DFT results

NpNi2 in R-3m, +1.5% axial strain in the [0001] direction
functional: DFT-HSE06
computed E_gap: 0.00 eV

Pb2CuInO3S in P4/nmm
functional: DFT-HSE06
E_form: -0.93 eV atom⁻¹

pyrochlore Lu2Mn2O7, 4 GPa
functional: DFT-PBEsol
magnetization M: 0.55 μB/atom
observed: Lu2Mn2O7 (Fd-3m) at ambient pressure: saturation moment per atom 0.4727 μB (powder, 5 K, magnetization versus field)

RbKCu2C4 in P-4m2, 2 GPa
functional: DFT-r2SCAN
computed smallest valence-to-conduction band gap at the same k-point: 1.817 eV

half-Heusler HfPtPb
functional: PET-OMAD-S (machine-learned potential)
polycrystalline P-wave velocity: 3.692 km s⁻¹
speed of sound (shear waves, polycrystal): 1.883 km s⁻¹
Debye temperature from elastic wave velocities: 224.8 K

Cd3BeTe4 in R3m
functional: mBJ
electron effective mass: 0.17 m0

Co4P4Se3S in R3, on the lattice of Rh4P4Se3S
functional: HLE16
mh* (harmonic average over directions): 0.423 m0

GaBi4Se7 in P-3m1
functional: rVV10
atomic volume: 28.7 Å³ per atom

Zr3PO in R-3
functional: DFT-r2SCAN
computed E_gap: 0.00 eV

BaMgAg2As2O8 in P-3
functional: DFT-PBEsol
Hill shear modulus: 35.73 GPa
aggregate Young's modulus Y (VRH): 94.47 GPa
second-order elastic constant C11: 162.2 GPa
second-order elastic constant C12: 89.03 GPa
second-order elastic constant C13: 51.68 GPa

VRe7 in P4/mmm
functional: OFR2
atomic volume: 14.5 Å³ per atom

SrAg2SnS3Se in P2_1
functional: DFT-r2SCAN
computed E_gap: 0.51 eV